First-principles data

## argutite (GeO2)
PBE+D3 results
theoretical band gap: 1.24 eV
measured: band gap = 4.68 eV (rutile)

## YScGaN3 [P3m1], Cd substituting for Sc, 1 in 4
r²SCAN+rVV10 results
substitutional energy: 6.45 eV

## CuAu-ordered In0.5Ga0.5P
GFN1-xTB (tight binding) results
incompressibility: 73 GPa

## hexagonal WSi2 [P6422], (0001) surface, 11.1 Å film
DFT-PBE results
γ_surf: 1.91 J/m^2

## antiperovskite Na3OCl, substitutional Te on the Cl site, 1-in-8 replacement
PET-OMat-S (machine-learned potential) results
substitutional energy: 2.33 eV

## D019 Al3La
DFT-PBEsol results
enthalpy of formation: -0.45 eV/atom
measured: formation enthalpy = -176 kJ/mol, or -0.456 eV/atom (powder, direct calorimetry)

## GaAlAsN [Pmm2, orthorhombic]
PET-OMat-S (machine-learned potential) results
energy relative to the composition-weighted average of Ga2AsN and Al2AsN in their P-4m2 forms: -2.364 meV atom⁻¹

## SnCa2PCl3 [P4/mmm, tetragonal], substitutional Se on the P site, 1-in-4 replacement
DFT-r2SCAN results
remark: doubtful: it includes the strain energy of another functional's geometry
substitutional energy: -0.87 eV

## Cd2MgSeTe2(010) surface [Cm, monoclinic], 6.7 Å thick
LAK results
remark: doubtful: it includes the strain energy of another functional's geometry
γ_surf: 0.37 J/m^2

## ZnSiP2(11-20) surface [R3m, rhombohedral], 7.5 Å thick
DFT-PBE results
CBM depth below vacuum: 4.76 eV

## beta-TiCl3 [P63/mcm, hexagonal], neutral C interstitial, supercell size: 24 atoms
DFT-PBEsol results
D(E) averaged from about 0.4 eV below to about 0.4 eV above E_F: 0.363 states/eV per atom
total magnetic moment per cell: 0.000 Bohr magnetons
maximum atom-resolved spin moment: 0.001 Bohr magnetons

## α-quartz SiO2 [P3121], (0001) surface, 5.5 Å film
HSE06+D3(BJ) results
IP: 9.48 eV
measured: SiO2 (amorphous): ionisation energy = 9.4 eV

## Rb3PtO2 [P42/mnm], (100) surface, 9.7 Å film
DFT-PBE results
WF: 2.15 eV

## orthorhombic PtSi [Pnma, orthorhombic], neutral B interstitial, Si-rich limit, 32-atom supercell
DFT (LDA) results
remark: doubtful: it includes the strain energy of another functional's geometry
formation energy E_f: 3.85 eV

## cubic SnSrO3 [Pm-3m, cubic]
DFT-PBE results
remark: doubtful
static ε_r: 90.6
measured: SnSrO3 (Pnma): static permittivity = 12 (ceramic)

## pyrite PdSe2, neutral Se vacancy, Pd-rich limit, 24-atom supercell
PET-OMAD-S (machine-learned potential) results
formation energy E_f: 0.66 eV

## ordered Ge0.5Si0.5O2 [P21/c, monoclinic]
PBEsol+D3(BJ) results
remark: doubtful: it includes the strain energy of another functional's geometry
enthalpy of formation: -2.35 eV/atom

## hexagonal Gd2O3 [P-3m1], N substituting for O (4-fold site), 16.7% N
DFT-r2SCAN results
remark: doubtful
total magnetic moment per cell: 27 Bohr magnetons
maximum atom-resolved spin moment: 6.749 Bohr magnetons

## ordered PbS0.4Se0.6 [C2/m, monoclinic], neutral Se vacancy (site 2 of 2), supercell size: 30 atoms
HSE06@PBE results
theoretical E_LUMO − E_HOMO: 0.605 eV

## PbSnCs2I6 [P4/m, tetragonal]
SCAN results
remark: doubtful: it includes the strain energy of another functional's geometry
energy relative to the composition-weighted average of CsSnI3 and CsPbI3 in their P4/mbm forms: 0.674 meV atom⁻¹

## Al5Mn2 [P4/mbm, tetragonal]
DFT-PBE results
D(E) averaged from about 0.4 eV below to about 0.4 eV above E_F: 0.497 states/eV per atom
spin polarization ratio near the Fermi energy: -23.33 %
maximum atom-resolved spin moment: 1.988 Bohr magnetons

## altaite (PbTe), substitutional Bi on the Pb site, 1-in-16 replacement
DFT-PBE results
unit-cell edge length a: 6.558 Å
doped-site bond distance d_avg, averaged over the 6 nearest neighbours: 3.236 Å
relative variation of the volume per atom: -0.179 %

## α-SnO [P4/nmm], sheet, 5 layers
r²SCAN+D3(BJ) results
theoretical lowest direct band-gap energy E_dir: 1.954 eV
measured: bulk SnO (P4/nmm): smallest direct gap = 2.27 eV

## Al2CuNi [P4/mmm, tetragonal]
DFT-PBEsol results
mean atomic volume: 12.2 Å³/atom

## Th2SiGeO8 [I-4m2]
DFT-PBEsol results
static ε_r: 13.9

## Si2CGe [P-4m2, tetragonal], substitutional Ga on the Si site, 12.5% Ga doping
DFT-PBEsol results
D(E) averaged from about 0.4 eV below to about 0.4 eV above E_F: 0.167 states/eV per atom

## ZrRbKF6 [P-3m1, trigonal]
DFT-PBEsol results
remark: doubtful
hole effective mass (harmonic mean over directions): 7.829 m_0

## GaAlAs2 [Pmn21], (110) surface, 3.6 Å film
PBE+SOC results
IP: 4.98 eV

## anti-CdI2-type Ti2O(10-10) surface, 12.9 Å thick
DFT-r2SCAN results
γ_surf: 2.95 J/m^2

## ZrHfCo4Ge4 [Cmmm, orthorhombic]
DFT-PBEsol results
enthalpy of formation: -0.52 eV/atom

## NiIrGeSi(100) surface [Pmn21, orthorhombic], 3.5 Å thick
WC results
remark: doubtful: it includes the strain energy of another functional's geometry
γ_surf: 1.57 J/m^2

## In2GeSiO7 [Cm, monoclinic], neutral O vacancy (site 2 of 5), 33-atom simulation cell, with respect to the elemental phases
MACE-MPA-0 (machine-learned potential) results
formation energy E_f: 3.59 eV